First-principles data

## PdSi7O16 (P1), pair in the far arrangement
HSEsol results
theoretical widest DOS gap near the Fermi level EF: 2.299 eV
theoretical highest occupied to lowest unoccupied eigenvalue gap: 1.808 eV
net spin magnetic moment per cell: 4 μ_B
largest atomic spin magnetic moment: 0.782 μ_B

## PbSe2 (I4/mcm)
HSE results
theoretical widest DOS gap near the Fermi level EF: 0.324 eV
theoretical highest occupied to lowest unoccupied eigenvalue gap: 0.324 eV

## Sr2ZrSnO6 (P21/c), Bi incorporated on the Sn sublattice, 1 out of 4
HSE results
theoretical widest DOS gap near the Fermi level EF: 2.282 eV
theoretical highest occupied to lowest unoccupied eigenvalue gap: 0.000 eV

## Ba2Se3 (Cmc21)
HSE results
theoretical widest DOS gap near the Fermi level EF: 2.310 eV
theoretical highest occupied to lowest unoccupied eigenvalue gap: 2.310 eV

## Ga3AsSb2 (Pmm2), neutral antisite As on the Sb sublattice (site 3 of 3), periodic cell with 24 atoms
HISS+SOC results
theoretical widest DOS gap near the Fermi level EF: 0.533 eV
theoretical highest occupied to lowest unoccupied eigenvalue gap: 0.533 eV

## CuGaCl2I2 (P1), neutral Ga vacancy defect, periodic cell with 36 atoms
HSE results
theoretical widest DOS gap near the Fermi level EF: 1.570 eV
net spin magnetic moment per cell: 1 μ_B
largest atomic spin magnetic moment: 0.400 μ_B

## GeSe2 (I-42d), Li incorporated on the Ge sublattice, 1 out of 10
r²SCAN+rVV10 results
theoretical widest DOS gap near the Fermi level EF: 1.187 eV
theoretical highest occupied to lowest unoccupied eigenvalue gap: 0.000 eV
experiment: undoped GeSe2 (amorphous): optical gap = 2.18 eV (298 K, Tauc gap)

## Ba2ThCu2S5 (C2/m)
DSH results
theoretical widest DOS gap near the Fermi level EF: 2.180 eV
theoretical highest occupied to lowest unoccupied eigenvalue gap: 2.180 eV
experiment: band gap = 1.86 eV (single crystal, single-crystal optical measurement)

## Bi4Sb2S2Te7 (P1), Ge incorporated on the Bi sublattice (site 3 of 4), 1 out of 8
HSE06+D3(BJ) results
remark: doubtful: the k-mesh, or the interpolation on it, may be too coarse
theoretical widest DOS gap near the Fermi level EF: 0.506 eV

## SrCaMgPAs (Cmc21), neutral Ca vacancy defect, periodic cell with 60 atoms
HSE results
theoretical widest DOS gap near the Fermi level EF: 1.716 eV

## YTiSi2O7 (C2)
HSE results
remark: doubtful
theoretical widest DOS gap near the Fermi level EF: 3.270 eV

## Ga7AlN5P3 (Pm), neutral N interstitial, 32-atom cell
HSE results
theoretical widest DOS gap near the Fermi level EF: 0.491 eV
theoretical highest occupied to lowest unoccupied eigenvalue gap: 0.491 eV
net spin magnetic moment per cell: 1 μ_B
largest atomic spin magnetic moment: 0.351 μ_B